Simulation summary

Within r²SCAN+rVV10, Rb3YBr6 (R-3) is found to have a calculated band gap of 4.92 eV.
monoclinic ordered In0.75Ga0.25Te0.25S0.75 (Pm, monoclinic) (under biaxial strain of +0.5% in the (001) plane) was studied in revM06, where its calculated band gap equals 3.15 eV.
cubic Sr-Sc-Ir compound SrScIr4 (F-43m, cubic) was studied in r2SCAN, where its calculated band gap equals 0.00 eV.
Ba2MgH6 (P-3m1) was studied in DD-PBE0, where its calculated band gap equals 4.42 eV.
As measured, Ni3In (P63/mmc) has a band gap of 0 eV (a metal, no gap). Within r²SCAN+rVV10, tetragonal Ni-In compound Ni3In (I4/mmm, tetragonal) is found to have a calculated band gap of 0.00 eV.
hexagonal Ti-Pt-Au-In compound Ti2PtAuIn2 (P-6m2, hexagonal) was studied in HSE06, where its calculated band gap equals 0.00 eV.
rhombohedral barium strontium oxide BaSr3O3 (R3m, rhombohedral) was studied in WC, where its calculated band gap equals 0.36 eV.
monoclinic copper trifluoride (C2/m, monoclinic) was studied in HSE06+D3(BJ), where its calculated band gap equals 3.65 eV.
Zr2Mo3Cr (R-3m) was studied in HSE06, where its calculated band gap equals 0.00 eV.
Within HSE06, tetragonal Ni-Al compound Ni7Al (I4/mmm, tetragonal) (under biaxial strain of +1.5% in the (100) plane) is found to have a calculated band gap of 0.00 eV.
orthorhombic AlGa5P4Sb2 (Pmm2, orthorhombic) was studied in HSE06, where its calculated band gap equals 1.01 eV.
Within HSE03, tetragonal Ni-Sn compound Ni8Sn (I4/mmm, tetragonal) (remark: doubtful: it relaxed to a cell whose proportions differ from the given one's by over 8%) is found to have a calculated band gap of 0.00 eV.